Task: estimate the r²SCAN+rVV10 result for SrCaLaBiO6 (Pc).
Answer: shear modulus μ 58 GPa and elastic modulus 150 GPa

Task: estimate the HSE06+D3 result for CdGaAsS (R3m).
Answer: calculated electronic band gap 1.6 eV

Q: What does r2SCAN give for V8N (C2/m, No. 12)?
A: The net magnetic moment μ is 0.0 Bohr magnetons per atom.

Q: What does r²SCAN+rVV10 give for CaPb2 (I41/amd)?
A: The area-averaged γ of the equilibrium crystal shape (ECS) is 0.62 J/m2, the relative area of the most exposed facet family in the Wulff construction is 23 %, the flatness of the equilibrium crystal shape is 1.252, the elongation of the equilibrium crystal shape is 1, the sphericity of the Wulff shape is 0.95 and the formation energy of a 5 nm nanoparticle is -0.320 eV per atom.

Q: What does r²SCANh give for TiSn24Ge7O40 (P1)?
A: The enthalpy of formation is -1.5 eV per atom.

Task: estimate the r2SCAN result for CuAl8 (I4/mmm).
Answer: theoretical density 3.36 g/cm³, ΔE vs. competing phases 54 meV/atom, cohesion energy 3.64 eV per atom and density of states at the Fermi level 0.34 per eV per atom

Q: What does r2SCAN give for Ni4FeS4 (I-42m, No. 121)?
A: The net magnetic moment μ is 0.0 Bohr magnetons per atom.

Task: estimate the r2SCAN result for U2PtAl3 (P63/mmc, No. 194).
Answer: theoretical density 11.17 g/cm³, ΔE vs. competing phases -22 meV/atom, cohesion energy 5.16 eV per atom and density of states at the Fermi level 0.90 per eV per atom

Q: What does HSE06 give for Tl2Cu2SnTe4 (Fmm2, No. 42)?
A: The calculated smallest direct gap is 0.93 eV and the calculated SOC-corrected band gap is 0.61 eV.

Q: What does r2SCAN give for the (1 0 0) surface of CuAu6In2 (P42/mnm, No. 136)?
A: The work function is 4.6 eV.

Task: estimate the r2SCAN result for PrHfPt (P4/nmm, No. 129).
Answer: elongation of the equilibrium crystal shape 1, flatness of the equilibrium crystal shape 1.38, relative area of the most exposed facet family in the Wulff construction 38.7 %, area-averaged γ of the equilibrium crystal shape (ECS) 1.33 J/m2, formation energy of a 5 nm nanoparticle -0.649 eV per atom and sphericity of the Wulff shape 0.92

Task: estimate the r²SCANh result for In7SbSi8O28 (C2, No. 5).
Answer: mean atomic volume 12 Å^3/atom

Q: What does r2SCAN give for CoTe7S7O29(SO3) (P1, No. 1) (remark: the magnetic order is undecided)?
A: The largest atomic magnetic moment is 2.83 Bohr magnetons, the μ_0M_s is 0.05 T and the ferromagnetic stabilization energy relative to the lowest competing magnetic order is 0.0 meV per magnetic atom.

Task: estimate the r2SCAN result for Ag6MgS4 (P42/nmc).
Answer: calculated electronic band gap 1.0 eV

Task: estimate the optB86b-vdW result for NbTeSe (R3m).
Answer: enthalpy of formation -0.7 eV per atom

Task: estimate the r2SCAN result for the (21-30) surface of Zr2TcAl3 (P63/mmc, No. 194).
Answer: work function 3.9 eV

Q: What does r2SCAN give for Sc3Au2In3 (P-62m, No. 189)?
A: The theoretical density is 8.60 g/cm³, the ΔE vs. competing phases is -5 meV/atom, the cohesion energy is 3.97 eV per atom and the density of states at the Fermi level is 0.49 per eV per atom.

Task: estimate the r2SCAN result for Zr15MnSi16 (C2, No. 5) (remark: the magnetic order is undecided).
Answer: net magnetic moment μ 0.1 Bohr magnetons per atom

Q: What does the study of doping limits (r²SCAN+rVV10, against HSE06's band edges) give for Mg4SiS6 (Cc, No. 9)?
A: The n-type doping limit (E_CBM − E_F) is 0.787 eV.

Q: What does learned potential, on a structure that it relaxed and DFT didn't give for the (110) surface of ScPd2Ga (Fm-3m)?
A: The carbon adsorption energy predicted by a machine-learning interatomic potential on a structure optimised by the potential rather than by DFT is 2.53 eV.

Measurements on CsTm2Cu3Se5 (Cmcm) find a volume of 23.43 Å³/atom (diffraction).
Q: What does r²SCAN+rVV10 give for CsTm2Cu3Se5 (Cmcm, No. 63)?
A: The mean atomic volume is 23 Å^3/atom.

Q: What does r²SCAN+rVV10 give for NbIn31Sn16S16 (P1) (no spin)?
A: The enthalpy of formation is -0.3 eV per atom.

Task: estimate the r2SCAN result for the (2 1 3) surface of PdAu3 (I4/mmm, No. 139).
Answer: specific surface energy 1.2 J/m2

Q: What does r2SCAN give for the (10-10) surface of LiBi9Si6O26 (P3)?
A: The specific surface energy is 0.8 J/m2.